compound & space group & functional & remark & volume [Å³/atom] & experiment \\
\hline
Pt-Ru-Al compound PtRu$_{3}$Al$_{4}$ & #123 & r2SCAN & - & 13 & - \\
Mg-Hf-Ti-Pd compound Mg$_{3}$HfTi$_{2}$Pd$_{6}$ & #65 & PBEsol & - & 16 & - \\
Ag3RhPt5 & Fmm2 & PBEsol & - & 15 & - \\
niobium tin sulfide NbSnS$_{4}$ & #12 & r2SCAN+D3(BJ) & - & 22 & - \\
Na$_{6}$OTe$_{2}$ & #164 & MACE-MPA-0 (machine-learned potential) & - & 24 & - \\
Ni-Cu-Rh-Al compound Ni$_{8}$CuRhAl$_{10}$ & #139 & PBEsol & - & 12 & - \\
strontium calcium aluminum oxide SrCa$_{3}$Al$_{4}$O$_{10}$ & #1 & HSE06 & - & 12 & - \\
NiAu & P4/nmm & r2SCAN+rVV10 & - & 14 & - \\
B$_{2}$CS & #122 & LAK & - & 9 & - \\
Mg6Pt2Ag & P-3m1 & r2SCAN & - & 18 & - \\
Sr-Zn-In-Ga compound SrZn$_{2}$InGa & #44 & r2SCAN+D4 & - & 22 & - \\
samarium thallium selenide SmTlSe$_{2}$ & #166 & PBEsol & - & 29 & - \\
AsO$_{4}$Tl$_{3}$ & #173 & MACE-MPA-0 (machine-learned potential) & - & 24 & - \\
Cr-Fe-Ni compound CrFe$_{2}$Ni$_{5}$ & #139 & r2SCAN & doubtful: it relaxed to a cell whose proportions differ from the given one's by over 8% & 11 & - \\
Te & C2 & LDA & - & 32 & Te (P3121): volume 33.99 Å³/atom (diffraction) \\
indium aluminum gallium selenide In$_{2}$AlGaSe$_{4}$ & #6 & AM05 & - & 25 & - \\
titanium chloride TiCl$_{2}$ & #160 & r2SCAN+D3(BJ) & - & 19 & - \\
Ta-Mo-Mn compound Ta$_{2}$MoMn & #123 & MACE-MPA-0 (machine-learned potential) & - & 16 & - \\
Ni2BiS & Pmma & r2SCAN+rVV10 & - & 18 & - \\
LiLuSTe & P3m1 & HSE06 & - & 26 & - \\
SrPbTe2 & P-31m & r2SCAN & - & 37 & - \\
lanthanum gold gallium silicide LaAu$_{2}$GaSi & #129 & r2SCAN+D3(BJ) & - & 20 & - \\
Ba-Cu-Zn compound Ba$_{2}$CuZn & #194 & PET-OMat-S (machine-learned potential) & - & 39 & - \\
V-Mo compound VMo$_{4}$ & #166 & SevenNet-0 (machine-learned potential) & - & 15 & - \\
Sr-La-Ag compound SrLa$_{2}$Ag & #99 & r2SCAN+D3(BJ)-ATM+SOC & - & 34 & - \\
Sr-Au-Ga compound Sr$_{4}$AuGa & #123 & PBEsol & - & 35 & - \\
hafnium titanium germanide HfTiGe & #69 & r2SCAN & - & 18 & - \\
HfTi3Pd4In2Sb2 & C2 & HSE06 & - & 20 & - \\
Ba-Ru-Pd-Au compound Ba$_{3}$RuPd$_{4}$Au$_{4}$ & #3 & r2SCAN+rVV10 & - & 21 & - \\
lanthanum antimonide La$_{2}$Sb & #139 & PET-MAD-S 1.6 (machine-learned potential) & - & 33 & volume 32.32 Å³/atom (diffraction) \\
mercury strontium zinc oxide Hg$_{4}$Sr$_{3}$ZnO$_{8}$ & #166 & MACE-MPA-0+D3(BJ) (machine-learned potential) & - & 19 & - \\
Cd$_{3}$MgSTe$_{4}$Zn & #9 & PBEsol & doubtful: it relaxed to a cell whose proportions differ from the given one's by over 8% & 30 & - \\